4H-cadmium diiodide, sheet, 2 monolayers by r2SCAN+rVV10 => computed smallest direct gap 2.922 eV [experiment: CdI2 (P63mc): smallest direct gap 3.8 eV (at an unstated temperature, by optical reflectivity, on a single crystal)]
SiGe (R-3m, #166) by GLLB-SC => computed smallest direct gap 1.348 eV
FeAs2 (Pnnm) by HSE06 hybrid DFT => computed smallest direct gap 1.612 eV
Mg3Zn2O5 (I4/mmm), (110) surface, 4.2 Å film by DFT (PBEsol) => computed smallest direct gap 2.313 eV
AgTlSe2 (R3m, #160), (11-20) slab, 4.3 Å thick by PBEsol+D3(BJ) => computed smallest direct gap 1.032 eV
TiSiO4 (Cmmm), (100) surface, 9.4 Å film by HSE06 hybrid DFT => computed smallest direct gap 2.094 eV
alpha-cristobalite silicon(IV) oxide (P41212, #92), (001) slab, 7.0 Å thick by DFT-LDA => computed smallest direct gap 3.499 eV [experiment: bulk SiO2 (P42/mnm): optical gap 8.75 eV (single crystal, 290 K, optical absorption threshold)]
AlNbAs2Br2 (Pm, #6), sheet, 2 monolayers by optB88-vdW => computed smallest direct gap 0.511 eV